Na4NiTeO6 (P-1): calculated and measured properties

Volume: calculated: PBE+U 11.95 Å³/atom; r²SCAN+U 11.41 Å³/atom | measured: 11.50 Å³/atom (293 K, diffraction)